PBEsol run on AlB2-type molybdenum diboride finished: E_f = -0.34 eV per atom; vs experiment: formation enthalpy = -0.333 eV/atom (hexagonal, 298 K)
LAK run on ordered In₀.₂₅Ga₀.₇₅As (space group P4̄m2) finished: E_f = -0.46 eV per atom
PBE run on Na2PdH2 (space group I4/mmm) finished: E_f = -0.26 eV per atom
PBEsol run on Ag₂IrPt (space group P4/mmm) finished: E_f = 0.34 eV per atom
PET-OMAD-S (machine-learned potential) run on Al₂CuPt (space group P2/m) finished: E_f = -0.50 eV per atom
LDA run on O₂PtSn (space group R3̄m) (remark: doubtful: it includes the strain energy of another functional's geometry) finished: E_f = -0.86 eV per atom
LDA run on Nb₂TaW (space group Fm3̄m) (remark: doubtful: it includes the strain energy of another functional's geometry) finished: E_f = -0.02 eV per atom
WC run on Mo₃N₄V (space group P6̄m2) (remark: doubtful: it includes the strain energy of another functional's geometry) finished: E_f = -0.97 eV per atom
r2SCAN run on Al₂GaInN₄ (space group I4̄) (remark: doubtful: it includes the strain energy of another functional's geometry) finished: E_f = -0.94 eV per atom
LDA run on BGaP₂ (space group P4̄m2) finished: E_f = -0.19 eV per atom
PBEsol run on C₃Ta₂Ti (space group P3̄m1) finished: E_f = -0.79 eV per atom
PET-MAD-S 1.6 (machine-learned potential) run on silver subfluoride (Ag₂F) (space group P3̄m1) finished: E_f = -0.85 eV per atom; vs experiment: formation enthalpy = -211 kJ/mol (298.15 K)
PBE run on MgCdSe2 (space group R-3m) (remark: doubtful: it includes the strain energy of another functional's geometry) finished: E_f = -0.83 eV per atom
PBE run on Ge₃O₈Pb (space group Immm) finished: E_f = -1.32 eV per atom
PBEsol run on CHfN₃Ti₃ (space group P4mm) finished: E_f = -1.67 eV per atom
PBEsol run on TiRu3Nb2 (space group P-3m1) finished: E_f = -0.35 eV per atom
PBEsol run on PdS₃Sr₂ (space group Immm) finished: E_f = -1.51 eV per atom
PBEsol run on CMoTi (space group I4̄m2) finished: E_f = -0.45 eV per atom
PET-OMAD-S (machine-learned potential) run on barium digermanide (BaGe₂) (space group P3̄m1) finished: E_f = -0.55 eV per atom
LDA run on tetragonal thallium indium diselenide finished: E_f = -0.48 eV per atom
optB88-vdW run on L12 ScPt3 (space group Pm-3m) finished: E_f = -1.11 eV per atom; vs experiment: formation enthalpy = -380 kJ/mol
PBE run on HfMoN (space group P3m1) (remark: doubtful: it includes the strain energy of another functional's geometry) finished: E_f = -0.75 eV per atom
PBEsol run on GaIn₂N₃ (space group Immm) finished: E_f = 0.09 eV per atom
SevenNet-0 (machine-learned potential) run on CaF2-type platinum dialuminide finished: E_f = -0.95 eV per atom; vs experiment: formation enthalpy = -252 kJ/mol (quoted from the de Boer and Pretorius compilations)